First-principles data

Formula & Space group & observed & Functional & Volume [Å³/atom] \\
\hline
double perovskite calcium orthotellurate & - & - & r2SCAN & 13.0 \\
cubic GdLiRb2F6 & Fm-3m & - & r2SCAN & 15.9 \\
cubic RhTaGe & F-43m & - & r2SCAN & 17.4 \\
orthorhombic SnIrMg & Pnma & - & r2SCAN & 20.7 \\
monoclinic Mo2V6Nb & C2/m & - & r2SCAN & 14.3 \\
monoclinic MnZn2Br8 & C2/m & - & r2SCAN+U+rVV10 & 28.5 \\
monoclinic Cu2UO10As2 & C2/m & - & r2SCAN+U & 14.1 \\
SrAg3Ga9 & C2/m & - & r2SCAN & 18.9 \\
monoclinic Pt2Ni6Cr & C2/m & - & r2SCAN & 12.0 \\
tetragonal Zn2Rh4VGe & P4/mmm & - & r2SCAN & 13.4 \\
orthorhombic Pd5Ge & Cmmm & - & r2SCAN & 14.8 \\
monoclinic Pd6Ni2Ti & C2/m & - & r2SCAN & 14.0 \\
orthorhombic Pd4YSi & Cmmm & - & r2SCAN & 16.9 \\
monoclinic TcHg2Br8 & C2/m & - & r2SCAN+rVV10 & 30.3 \\
tetragonal ordered Zr0.5Ti1.5Cu & P4mm & - & r2SCAN & 16.2 \\
hexagonal Cu9Mn3Dy2P7 & P-6 & volume 14.34 Å³/atom (173 K, diffraction) & r2SCAN & 14.1 \\
rhombohedral Pt4Pr3 & R-3 & - & r2SCAN & 22.8 \\
monoclinic CuP4I & P2_1 & - & r2SCAN & 23.5 \\
triclinic Sn2AgTlCl6 & P1 & - & r2SCAN+rVV10 & 27.9 \\
trigonal IrFeBiO6 & P-31c & - & r2SCAN+U & 11.6 \\
hexagonal Ru3CrSc2 & P6_3/mmc & - & r2SCAN & 16.0 \\
monoclinic GaK3Se3 & P2_1/c & - & r2SCAN+rVV10 & 30.3 \\
triclinic AuNb3Ta3 & P-1 & - & r2SCAN & 17.8 \\
orthorhombic Ga2PtPd2 & Cmc2_1 & - & r2SCAN & 15.1 \\
orthorhombic AuPtFe2 & Pmmm & - & r2SCAN & 14.5 \\
cubic BiRh6La12 & Im-3 & - & r2SCAN & 29.8 \\
trigonal Al2NbTi3 & P-3m1 & - & r2SCAN & 16.6 \\
monoclinic SnCrLi4O6 & C2 & - & r2SCAN+U & 9.2 \\
triclinic MnBa2RbCl8 & P-1 & - & r2SCAN+U+rVV10 & 29.3 \\
hexagonal PtScP & P-6m2 & - & r2SCAN & 17.0 \\
RbK4I4Br & I4/m & - & r2SCAN+rVV10 & 42.5 \\
orthorhombic Co3La & Pmmn & - & r2SCAN & 18.0 \\